Computed values

Experiment gives KNbO3 (P4mm) a volume of 12.98 Å³/atom (diffraction). rhombohedral KNbO3 (space group R3m) was studied in PBEsol, where its volume equals 13 Å³/atom.
trigonal W₂Cu (space group P-3m1) was studied in EAM (force field) (remark: without LO-TO splitting), where its highest zone-center phonon frequency equals 237 cm-1.
Within optB88-vdW, 312 MAX phase Ti₃C₂Ge ((0001) plane strained biaxially by -0.8%) is found to have a density of states within about 0.4 eV of the Fermi level of 0.332 states/eV per atom.
orthorhombic Mg₂GaSi (space group Amm2) was studied in r²SCAN-L, where its density of states within about 0.2 eV of the Fermi level equals 0.176 states/eV per atom and its mean Fermi velocity equals 9.165 10⁵ m/s.
Within PBEsol, BaSr2AlO (space group P4/mmm) is found to have a density of states within about 0.2 eV of the Fermi level of 0.812 states/eV per atom, a shear modulus (Hill average) of 23.98 GPa, a Young's modulus (Hill average) of 60.09 GPa, an elastic constant C11 of 64.95 GPa, an elastic constant C12 of 39.19 GPa and an elastic constant C13 of 20.21 GPa.
Within PBEsol, tetragonal MnFeSi₄ (space group P4/mmm) is found to have a volume of 12 Å³/atom.
Within r²SCAN+SOC, rhombohedral Pb₂Sn₂SeTe₃ (space group R3m) ((0001) plane strained biaxially by +0.5%) is found to have an energy relative to the unstrained cell of 0.322 meV/atom and a mean in-plane stress, positive in tension of 0.310 GPa.
rhombohedral InSc₂AlSb₄ (space group R3m) was studied in PBEsol, where its calculated smallest direct gap equals 0.797 eV.
Within r²SCAN, tetragonal LaFeMnSi₂ (space group I-4m2) (remark: doubtful) is found to have a volume of 18 Å³/atom.
Within HSE06, monoclinic TaWAl₂ (space group Pm) is found to have a density of states within about 0.2 eV of the Fermi level of 0.291 states/eV per atom, a mean Fermi velocity of 6.417 10⁵ m/s, a shear modulus (Hill average) of 88.29 GPa, a Young's modulus (Hill average) of 228.5 GPa, a Poisson's ratio (Hill average) of 0.294 and a longitudinal speed of sound in a polycrystal of 5.250 km/s.
Within r²SCAN+D3(BJ)-ATM+SOC, orthorhombic NbTiMo₄ (space group Cmm2) is found to have a volume of 16 Å³/atom.
rhombohedral CsBrF₂ (space group R-3m) was studied in HSE06 (remark: doubtful: two programs disagree under PBEsol), where its lattice constant c equals 18.47 Å.
Within r²SCAN+SOC, orthorhombic Sc₂Pd₂LiAu (space group Amm2) is found to have a volume of 17 Å³/atom.
Within SCAN, tetragonal Al₃As₂Sb (space group I-4m2) ((001) plane strained biaxially by -3%) is found to have a calculated smallest direct gap of 1.565 eV.
rhombohedral SnPb₃S₃Se (space group R3m) was studied in LDA, where its formation energy equals -0.6 eV/atom.
tetragonal barium aluminum tantalate (Ba₂AlTaO₆) (space group P4/mmm) was studied in MACE-MPA-0 (machine-learned potential), where its lowest optical phonon at the zone centre (negative if imaginary) equals 56.92 cm⁻¹.